DFT results

## rubidium bismuth fluoride RbBiF6 (R-3, No. 148)
r2SCAN results
density: 5.068 g/cm³
mean distance to the nearest neighbour: 2.124 Å
lattice constant a: 7.711 Å
lattice constant c: 7.797 Å
mean distance from the Bi site to its 6 nearest neighbours: 2.006 Å
expt.: a = 7.712 Å (powder X-ray diffraction)

## Sc3In2N5 (R-3m)
SCAN results
mean electron mass: 0.64 electron masses

## tungsten bismuth iodide WBiI (P-6m2, No. 187), at 2 GPa
LDA results
calculated band gap: 0.00 eV

## BiMn2SbO6 (R3, No. 146)
LDA results
net moment: 0.80 μB per atom

## zinc sulfide ZnS (P63mc, No. 186), started as P63mc (form 1)
PBEsol results
volume: 19.2 Å³ per atom
expt.: volume 19.78 Å³/atom (16-layer polytype, diffraction)

## intermetallic RhCuAl2 (P2/m, No. 10), on the lattice of NiCuAl2
r2SCAN results
density of states within about 0.2 eV of the Fermi level: 0.308 states/eV per atom
mean Fermi velocity: 7.547 10⁵ m/s

## Ga4Al2P3N3 (Pm, No. 6)
PBEsol results
mean distance from the N site to its 4 nearest neighbours: 2.026 Å

## cubic BaTiO3 (Pm-3m), at 3 GPa
PBEsol results
mean electron mass: 0.55 electron masses
expt.: BaTiO3 (P4mm) at ambient pressure: electron mass 6.5 m_e

## titanium molybdenum sulfide TiMoS4 (P-6m2, No. 187), +0.75% shear strain between [11-20] and [1-100]
PBE+D3(BJ) results
energy relative to the unstrained cell: 0.189 meV/atom
shear stress: 0.479 GPa

## In2AlGaAsSb3 (Amm2, No. 38)
HSEsol results
remark: doubtful: the step to a band edge, which was taken from another method's bands, may not hold here
calculated band gap: 0.00 eV

## barium germanide BaGe (Cmcm, No. 63)
PET-OMat-S (machine-learned potential) results
volume: 34.1 Å³ per atom
expt.: volume 32.45 Å³/atom (diffraction)

## intermetallic NiCu3Al3 (Cm, No. 8)
PBEsol results
shortest distance from Ni to its first shell of neighbours: 2.463 Å
longest distance from Ni to its first shell of neighbours: 3.099 Å